Computed values

We ran LDA on Nb₂CN (space group No. 123) and found that its N(E) within ~0.2 eV of EF is 0.427 states/eV per atom and its Fermi velocity averaged over the Fermi surface is 7.951 10⁵ m/s. When Ge₂Si₄C (space group No. 8) ((010) biaxial strain, ε = -3%) is calculated with PBEsol, the N(E) within ~0.4 eV of EF is 0.089 states/eV per atom. We ran WC on an atomically thin sheet of GeInSbTe₄ (constrained to the GeBiSbTe₄ lattice) (remark: doubtful) and found that its ionization energy is 5.23 eV. We ran r2SCAN on Nb₂C (niobium carbide) (space group No. 166) and found that its atomic volume is 14.2 Å³ per atom. We ran LAK on intermetallic Au₃Cu₃Sn₂ (space group No. 166) and found that its atomic volume is 18.0 Å³ per atom. When Zn₅S₂SeTe₂ (space group No. 20) is calculated with PBE, the density ρ is 4.942 g/cm³, the average nearest-neighbor distance ⟨dNN⟩ is 2.478 Å, the cell parameter a is 5.822 Å, the lattice parameter b is 28.76 Å and the length of lattice vector c is 5.822 Å. We ran PBEsol on NiO (nickel oxide) (space group No. 166) and found that its modulus of rigidity (Hill average) is 77.14 GPa, its Young's modulus E in the Hill approximation is 207.6 GPa, its elastic stiffness constant C11 is 323.9 GPa, its elastic stiffness constant C12 is 166.9 GPa, its elastic stiffness constant C13 is 186.5 GPa and its elastic stiffness constant C33 is 289.5 GPa. Experiment gives it a shear modulus of 90.5 GPa (trigonal, single crystal, 296 K, Hill average from single-crystal constants, ultrasonic pulse) and a Young's modulus of 231.9 GPa (single crystal, 298 K, Voigt-Reuss-Hill average of measured pseudocubic elastic constants). We ran rev-vdW-DF2 on CdSnO2 (space group Pm) and found that its atomic volume is 18.0 Å³ per atom. When BaCaW₂S₆ (barium calcium tungsten sulfide) (space group No. 123) is calculated with PBE, the computed electronic band gap is 0.00 eV. We ran PW91 on Co3NiCu3Zn (space group P-6m2) (at 6 GPa) and found that its magnetic moment per atom is 0.60 μB/atom. We ran HSE06 on Sc3GaN4 (space group Pm) and found that its computed electronic band gap is 2.29 eV. When Zn₂STe (space group No. 156) ((11-20) biaxial strain, ε∥ = -2.25%, ε⊥ = 0) is calculated with PBEsol, the average nearest-neighbor distance ⟨dNN⟩ is 2.364 Å, the shortest Zn nearest-neighbour distance is 2.279 Å and the maximum distance from Zn to its first-shell neighbors is 2.583 Å. We ran RPBE+SOC on intermetallic WMoAl₁₀ (space group No. 149) and found that its enthalpy of formation is -0.19 eV per atom. We ran rev-vdW-DF2 on PtSiCSn (space group No. 156) (under 9 GPa pressure) and found that its N(E) within ~0.2 eV of EF is 0.305 states/eV per atom. We ran SevenNet-l3i5 (machine-learned potential) on LaLuAl₂O₆ (lanthanum lutetium aluminum oxide) (space group No. 155) and found that its enthalpy of formation is -3.29 eV per atom. When CaMn₂Se₄ (calcium manganese selenide) (space group No. 227) is calculated with PBE, the magnetic moment per atom is 1.14 μB/atom.